## orthorhombic LuFeO3 (#62), (100)-oriented surface, 8.3-Å-thick slab
HSE06 hybrid DFT results
γ_surf: 1.3 J m⁻²

## LaFeAl11 (#2), neutral v_{Al} defect (next to 8 Al and 2 Fe), vs. pure elements, 26 atoms/cell
r2SCAN meta-GGA results
formation energy: 0.8 eV

## RuNi2Al3 (#123), (101)-oriented surface, 8.4-Å-thick slab
DFT (PBEsol) results
near-Fermi-level density of states (DOS, window half-width ≈ 0.2 eV): 0.571 states/eV per atom

## RhCu (#141)
DFT (PBEsol) results
formation energy per atom: 0.1 eV/atom

## CaZnPH (#186)
HISS results
calculated Eg (direct): 3.257 eV
hole effective mass (harmonic mean over directions): 0.404 m_e

## CuAl2-type Ta2Ni (I4/mcm)
PET-OMat-S (machine-learned potential) results
mean atomic volume: 16 Å³ per atom
lab value: volume = 15.55 Å³/atom (diffraction)

## SrPdAuSn2 (#67), Sb_{Sn} defect (4-fold site), substitution level 1/12
r2SCAN meta-GGA results
near-Fermi-level density of states (DOS, window half-width ≈ 0.4 eV): 0.406 states/eV per atom

## Fe2IrRh6 (#12), (001)-oriented surface, 12.9-Å-thick slab
r2SCAN meta-GGA results
remark: doubtful
work function Φ: 5.0 eV

## MoPt2Se4STe (#1)
r²SCAN+rVV10 results
crystal density: 7.786 g cm⁻³
⟨dNN⟩: 2.440 Å
a-axis length: 6.137 Å
unit cell dimension b: 6.308 Å
c-axis length: 6.395 Å
average bond length from Se to its 3 closest atoms: 2.554 Å

## VCo3Ni4 (#139), (100)-oriented surface, 6.9-Å-thick slab
r2SCAN meta-GGA results
remark: doubtful
near-Fermi-level density of states (DOS, window half-width ≈ 0.2 eV): 0.888 states/eV per atom
spin polarization near the Fermi level: -46.51 %
maximum local spin moment: 2.151 Bohr magnetons

## LiCa2TcH6 (#225), Mo_{Tc} defect, substitution level 1/4
TASK results
total magnetic moment per cell: 1 Bohr magnetons
maximum local spin moment: 0.793 Bohr magnetons

## V3Pd4 (P6/mmm)
r²SCAN-L results
near-Fermi-level density of states (DOS, window half-width ≈ 0.4 eV): 0.926 states/eV per atom

## rocksalt zirconium mononitride, Li_{Zr} defect, doped with 3.7% lithium
HSE06 hybrid DFT results
near-Fermi-level density of states (DOS, window half-width ≈ 0.4 eV): 0.231 states/eV per atom

## beta-Co2As2O7 (C2/m), (110) surface, 9.9 Å film
HISS results
net magnetic moment μ: 0.5 μB per atom

## Pb2SnS2Te (P-3m1), (11-20) surface, 8.5 Å film
r2SCAN meta-GGA results
⟨dNN⟩: 2.741 Å
geometric slab thickness excluding atomic radii: 6.929 Å
minimum interatomic distance: 2.607 Å

## HfZr3S6Se2 (#10), Te_{Se} defect, doped with 25% tellurium
DFT-LDA results
calculated HOMO-LUMO gap: 0.084 eV